{"compound": "Ba2NiRuGa6", "space_group": "R-3m", "method": "DFT (r2SCAN)", "modulus of rigidity (G) [GPa]": 39.1, "elastic modulus (E) [GPa]": 100, "Poisson ratio": 0.28, "crystallographic density D_x [g/cm^3]": 6.60, "bulk modulus under hydrostatic loading [GPa]": 75.8, "universal elastic anisotropy index": 1.3}
{"compound": "Pb5S2Br6", "space_group": "C2/m", "method": "r2SCAN shifted to the HSE06 gap with spin–orbit coupling", "n_∞": 2.52, "high-frequency dielectric constant ε_∞": 6.35, "optical constant n at 589 nm": 2.78, "long-wavelength birefringence": 0.089, "double refraction for 589 nm light": 0.113, "threshold energy for direct absorption of 1 per micrometer [eV]": 2.43}
{"compound": "Mn2HfWO8", "space_group": "Cmmm", "method": "r2SCAN+U", "K_0 [GPa]": 161}
{"compound": "RbCrVI6", "space_group": "P312", "method": "r2SCAN+U+rVV10", "atomic volume [Å³/atom]": 40.3}
{"compound": "Cu2SO4", "space_group": "Fddd", "method": "r2SCAN+rVV10", "electron effective mass [m_0]": 0.85}
{"compound": "Ba3In4Bi4", "space_group": "Immm", "method": "r2SCAN+rVV10", "formation enthalpy [eV atom⁻¹]": -0.65}
{"compound": "CaY2S3", "space_group": "Immm", "method": "DFT (r2SCAN)", "4d orbital population per Y atom (occupied states)": 2.2, "3p orbital population per S atom (occupied states)": 4.9, "occupied S 3p band centre relative to E_F [eV]": -5.29}
{"compound": "Ba2CaGa3Sn4", "space_group": "P-4m2", "method": "DFT (r2SCAN)", "worst-axis resistivity scaling figure of merit ρ_0 × λ [×10⁻¹⁶ Ω m²]": 23.3}
{"compound": "NiPt", "space_group": "R-3m", "method": "DFT (r2SCAN)", "total magnetic moment per atom [μB per atom]": 0.57, "measured": "Ni0.5Pt0.5 (alloy, Fm-3m): saturation moment per atom = 0.22 μB (average moment per atom)"}
{"compound": "Hf2TiRh5", "space_group": "Pbam", "method": "DFT (r2SCAN)", "average QTAIM atomic volume of Hf [Å³]": 12.1, "average QTAIM atomic volume of Ti [Å³]": 9.1, "average QTAIM atomic volume of Rh [Å³]": 18.1}
{"compound": "PdCuAuGa", "space_group": "Pmmm", "method": "DFT (r2SCAN)", "remark": "metallic, and in good metals electrons carry most of the heat", "Pugh's ratio B/G": 5.34, "longitudinal sound velocity [km s⁻¹]": 3.98, "transverse wave speed c_T [km s⁻¹]": 1.54, "average sound velocity [km s⁻¹]": 1.74, "Debye temperature T_D [K]": 213, "minimum phonon thermal conductivity [W m⁻¹ K⁻¹]": 0.66}
{"compound": "La3Mo2O10", "space_group": "P1", "method": "r2SCAN+U", "elastic constant C44 [GPa]": 41.1, "elastic constant C55 [GPa]": 50.8, "elastic constant C66 [GPa]": 54.9, "elastic constant C14 [GPa]": 3.4, "elastic constant C15 [GPa]": -5.4, "elastic constant C16 [GPa]": -9.2}
{"compound": "Ta5Mo2", "space_group": "C2/m", "method": "DFT (r2SCAN)", "average QTAIM atomic volume of Ta [Å³]": 17.1, "average QTAIM atomic volume of Mo [Å³]": 17.8}
{"compound": "InBF4", "space_group": "Pmn21", "method": "DFT (r2SCAN)", "electron effective mass [m_0]": 0.92}
{"compound": "C2H4Li2N2O6S", "space_group": "P21/c", "method": "r2SCAN+rVV10", "Pugh's ratio B/G": 2.37, "longitudinal sound velocity [km s⁻¹]": 5.53, "transverse wave speed c_T [km s⁻¹]": 2.87, "average sound velocity [km s⁻¹]": 3.22, "Debye temperature T_D [K]": 454, "minimum phonon thermal conductivity [W m⁻¹ K⁻¹]": 1.4}
{"compound": "HfTiZn", "space_group": "P4/nmm", "method": "DFT (r2SCAN)", "formation enthalpy [eV atom⁻¹]": -0.18}
{"compound": "Bi12CoO20", "space_group": "I23", "method": "r2SCAN+U", "Co atomic magnetic moment μ(Co) [Bohr magnetons]": 2.98}
{"compound": "Sc6Zn2CO", "space_group": "Fm-3m", "method": "DFT (r2SCAN)", "plasma energy ħω_p [eV]": 0.57, "rms Fermi velocity ⟨v_F²⟩^(1/2) [×10⁵ m/s]": 1.11, "ρ_0λ product [×10⁻¹⁶ Ω m²]": 186}
{"compound": "Nb8Ge", "space_group": "Fmmm", "method": "DFT (r2SCAN)", "Fermi-level DOS projected onto Nb 4d orbitals (per eV per Nb atom)": 0.79, "Fermi-level DOS projected onto Ge 4s orbitals (per eV per Ge atom)": 0.036, "Fermi-level DOS projected onto Ge 4p orbitals (per eV per Ge atom)": 0.22}
{"compound": "UIrPt4", "space_group": "F-43m", "method": "DFT (r2SCAN)", "total magnetic moment per atom [μB per atom]": 0.04}
{"compound": "PdCu2Au2", "space_group": "Cmc21", "method": "DFT (r2SCAN)", "average imaginary part of the interband relative permittivity (800–2500 nm)": 20}
{"compound": "SrYPd2", "space_group": "P4/mmm", "method": "DFT (r2SCAN)", "width of the hyperbolic frequency range [eV]": 0.00, "average imaginary part of the interband relative permittivity (800–2500 nm)": 19}
{"compound": "C20H14", "space_group": "P21", "method": "r2SCAN+rVV10", "average QTAIM atomic volume of C [Å³]": 11.5, "average QTAIM atomic volume of H [Å³]": 6.4}
{"compound": "SrAg2InSn", "space_group": "Imm2", "method": "DFT (r2SCAN)", "wavelength of the reflectance dip [nm]": 660, "reflectance at the dip [%]": 46}
{"compound": "VRu2Ir6", "space_group": "C2/m", "method": "DFT (r2SCAN)", "bare intraband plasma frequency ħω_p [eV]": 5.53, "lowest principal unscreened plasma frequency [eV]": 5.22, "−ε_1/ε_2 at 633 nm": 0.44, "solar absorptance α_s (opaque) [%]": 24, "luminous transmittance of a 10 nm thick film [%]": 8, "width of the hyperbolic frequency range [eV]": 0.00}
{"compound": "BSe", "space_group": "R3m", "method": "r2SCAN+rVV10 shifted to the HSE06 gap", "threshold energy for direct absorption of 1 per micrometer [eV]": 3.96, "calculated energy difference ΔE (absorption onset minus band gap) [eV]": 1.32, "threshold energy for direct absorption of 10 per micrometer [eV]": 4.30, "absorption coefficient at 589 nm from direct transitions [per μm]": 0.00, "ideal PCE at 0.5 μm absorber thickness (direct transitions only) [%]": 0.0}
{"compound": "ScMn2Pd8", "space_group": "C2/m", "method": "DFT (r2SCAN)", "formation enthalpy [eV atom⁻¹]": -0.54}
{"compound": "Al2AsP", "space_group": "P-4m2", "method": "r2SCAN with spin–orbit coupling", "valence-band spin-orbit splitting Δ_SO [eV]": 0.19, "spin splitting ΔE_VB [meV]": 0.00, "conduction-band spin splitting [meV]": 0.00}
{"compound": "YCo4Si6", "space_group": "I-42m", "method": "DFT (r2SCAN)", "optical dielectric constant (real part, 633 nm)": 17, "imaginary part of the relative permittivity at 633 nm": 14}
{"compound": "Sc2Ni3Zn", "space_group": "P63/mmc", "method": "DFT (r2SCAN)", "modulus of rigidity (G) [GPa]": 57.4, "elastic modulus (E) [GPa]": 151, "Poisson ratio": 0.32, "crystallographic density D_x [g/cm^3]": 6.53, "bulk modulus under hydrostatic loading [GPa]": 137, "universal elastic anisotropy index": 0.74}
{"compound": "HfPd9Cu2", "space_group": "P4/mmm", "method": "DFT (r2SCAN)", "calculated energy gap including spin-orbit interaction [eV]": 0.00}
{"compound": "Ag2InAl", "space_group": "P4/mmm", "method": "DFT (r2SCAN)", "atomic volume [Å³/atom]": 18.6}